DFT results

Formula; Symmetry; Case; Functional; Remark; Calculated smallest valence-to-conduction band gap at the same k-point [eV]; measured
ZrHfO4; No. 7; at 12 GPa; r²SCAN; -; 4.924; -
AlScYN3; No. 8; +2% uniaxial strain along [010]; r²SCAN; -; 1.354; -
Sc2InBN4; No. 8; +1.5% biaxial strain in the (010) plane; r²SCAN; -; 1.130; -
Sc3InN4; C2/m; +1% biaxial strain in the (001) plane; DFT-LDA; -; 1.366; -
AlB3N3P; No. 156; -; GW (G0W0 from PBE); -; 2.469; -
ScKCs2I6; No. 225; -; r²SCAN; -; 2.749; -
Hf2SSe3; No. 156; -; GW (G0W0 from PBE); -; 2.081; Hf2SSe3 (alloy, P-3m1): band gap = 1.35 eV (300 K, optical absorption edge)
MoWSe2Te2; No. 156; at 1.5 GPa; GW (G0W0 from PBE); doubtful; 1.601; -
corundum-type Ta2Mg4O9; -; +1.5% biaxial strain in the (11-20) plane; HSE06@PBE; -; 6.176; -
1T-SnSe2; No. 164; -; GW (G0W0 from LDA); -; 1.239; smallest direct gap = 1.97 eV (CdI2 type, single crystal, 77 K, allowed direct transitions, optical absorption edge)
WCu2S2Se2; No. 3; +4.5% uniaxial strain along [010]; GW (G0W0 from PBE); -; 2.335; -
cubic perovskite HfSrO3; -; -; HSE06@PBE; -; 5.862; HfSrO3 (Pnma): band gap = 6.1 eV (film, spectroscopic ellipsometry)
Al2ScN3; P3m1; +4.5% uniaxial strain along [1-100], other dimensions held; vdW-DF2; -; 3.112; -
MoWTe4; No. 187; -; HSE; -; 1.403; -
TiGeSi2O8; No. 156; -; GGA-PBEsol; -; 4.636; -
GeSi3O8; C2/m; -1.6% biaxial strain in the (001) plane; HSE06@PBE; -; 6.275; -